First-principles data

BaLiSeF [P4/nmm] was studied in WC, where its V/N equals 21 Å^3/atom.
Pb2MgMoO6 [C2/m] was studied in MS-PBEl, where its onset energy of strong light absorption (abs. coeff. 10/μm) equals 2.392 eV, its reflectance (589 nm) equals 29.96 %, its index of refraction n for 589 nm light equals 3.418, its imaginary part of the refractive index at 589 nm equals 0.043, its index of refraction n for 193 nm light equals 2.201 and its imaginary part of the refractive index at 193 nm equals 1.462.
Zr4Ag3Pd5Sn4 [P-43m] was studied in LDA, where its electronic density of states near the Fermi level (within about 0.4 eV) equals 0.362 states/eV per atom.
monoclinic GeMnSe4 [C2/m] was studied in PBEsol (remark: doubtful: it includes the strain energy of another functional's geometry), where its E_form equals -0.3 eV/atom.
Within r2SCAN+D3(BJ), alpha-CO [P213] (under uniaxial strain of -3.6% in the [001] direction) (remark: doubtful: the cell may not be fully relaxed) is found to have an E_strained − E_unstrained of 0.772 meV per atom.
Within WC, trigonal Hf3Ta2WN6 [P3m1] (under uniaxial strain of -3% in the [11-20] direction) is found to have an electronic density of states near the Fermi level (within about 0.4 eV) of 0.297 states/eV per atom.
monoclinic La4PdPt3Si4 [C2] ((001) in-plane biaxial strain of +1%) was studied in r²SCAN, where its electronic density of states near the Fermi level (within about 0.4 eV) equals 0.601 states/eV per atom, its E_strained − E_unstrained equals 2.222 meV per atom and its avg. in-plane stress (+ = tension) equals 1.644 GPa.
hexagonal SrLa2Ag3Au3 [P-62m] was studied in LAK (remark: doubtful: it includes the strain energy of another functional's geometry), where its E_form equals -0.6 eV/atom.
Within HSE06, rhombohedral CoSnO3 [R-3] (under uniaxial strain of -3% in the [0001] direction) is found to have a maximum atom-resolved spin moment of 2.731 Bohr magnetons, an E_strained − E_unstrained of 6.334 meV per atom and a uniaxial stress σ (positive in tension) of -5.631 GPa.
CdI2-type NiO2 (initial space group C2/m) was studied in rev-vdW-DF2, where its polycrystalline shear modulus in the Voigt-Reuss-Hill approximation equals 45.22 GPa, its Young's modulus E in the Hill approximation equals 112.6 GPa, its C11 equals 342.5 GPa, its C12 equals 85.13 GPa and its C13 equals 21.75 GPa.
Within WC, trigonal Pt2Pd3Si4 [P3m1] (in the unit cell of Pt2Ni3Si4) is found to have an electronic density of states near the Fermi level (within about 0.2 eV) of 0.387 states/eV per atom.
Sc4RuPd2Zn [R-3m] was studied in HSE06, where its E_form equals -0.8 eV/atom.
triclinic C20H10N4S2 [P-1] was studied in HSE06+D3(BJ), where its computed Eg equals 1.1 eV.
trigonal UCu2P2 [P-3m1] ((10-10) in-plane biaxial strain of +2.25%) was studied in r²SCAN, where its electronic density of states near the Fermi level (within about 0.2 eV) equals 0.350 states/eV per atom, its spin polarization near the Fermi level equals 88.08 % and its maximum atom-resolved spin moment equals 2.092 Bohr magnetons. Experimentally, unstrained UCu2P2 (P-3m1) has an ordered moment of 2 μB (for U).
monoclinic P2S3 [P21/c] was studied in r²SCAN (remark: doubtful: it includes the strain energy of another functional's geometry), where its E_form equals -0.2 eV/atom. As measured, P2S3 (phase not stated) has a formation enthalpy of -19.2 kcal/mol (298 K).
tetragonal ordered CdMo0.5W0.5O4 [I-4] was studied in r²SCAN (remark: doubtful), where its harmonic mean of the directional hole effective masses equals 2.631 m_e.
orthorhombic Cu2Te [Cmcm] ((010) in-plane biaxial strain of -2%) was studied in LDA, where its electronic density of states near the Fermi level (within about 0.2 eV) equals 0.447 states/eV per atom.
monoclinic ScSbRu2O6 [C2/m] was studied in PBEsol, where its electronic density of states near the Fermi level (within about 0.2 eV) equals 0.551 states/eV per atom.
tetragonal rutile VO2 was studied in BEEF-vdW, where its V/N equals 10 Å^3/atom. Measurements on it find a volume of 9.77 Å³/atom (diffraction).
Pt3Pd4 [R3] was studied in EAM (force field), where its V/N equals 15 Å^3/atom.
YPd2Zn [P63/mmc] was studied in PET-OMAD-S (machine-learned potential), where its E_form equals -0.8 eV/atom.
Within r²SCAN, monoclinic In5AlP6 [Pm] is found to have a V/N of 25 Å^3/atom.
cubic NbMoRuCo [F-43m] (under uniaxial strain of +2.4% in the [111] direction) was studied in PBEsol+DMFT, where its long-time d-shell moment in the paramagnet (maximum over sites) equals 0.611 Bohr magnetons, its highest instantaneous on-site magnetic moment of the d electrons equals 1.773 Bohr magnetons and its quasiparticle mass enhancement factor m*/mb equals 1.487.
Within LDA, hexagonal Ti3Co2Au3 [P-62m] is found to have an E_form of -0.5 eV/atom.
monoclinic UCu2P2O10 [C2/m] was studied in PBEsol+U, where its V/N equals 13 Å^3/atom.
Within PBEsol, orthorhombic FeRhNi4 [Amm2] is found to have an electronic density of states near the Fermi level (within about 0.2 eV) of 1.000 states/eV per atom, a spin polarization near the Fermi level of -52.22 % and a maximum atom-resolved spin moment of 2.797 Bohr magnetons.
tetragonal BaMgAu [P4/nmm] was studied in PBEsol, where its E_form equals -0.5 eV/atom.
monoclinic MgBi2O4 [C2/m] (pressurized to 1.5 GPa) was studied in GAM, where its computed Eg equals 1.8 eV.
Within HSE06, rhombohedral Y4Ti3O12 [R-3] is found to have a computed Eg of 4.5 eV.
γ-PbGe4O9 was studied in HSE12s, where its computed min. direct gap equals 5.507 eV, its polycrystalline shear modulus in the Voigt-Reuss-Hill approximation equals 53.95 GPa, its Young's modulus E in the Hill approximation equals 140.6 GPa, its νH equals 0.302, its longitudinal acoustic velocity (polycrystalline average) equals 5.621 km/s and its polycrystalline shear wave velocity equals 2.991 km/s.
tetragonal ordered BaPd2As1.5Sb0.5 [P-4m2] was studied in HSE06 (remark: doubtful: it includes the strain energy of another functional's geometry), where its E_form equals -0.9 eV/atom.
Within r²SCAN, V5TaSiC3 [P3m1] is found to have an E_form of -0.3 eV/atom.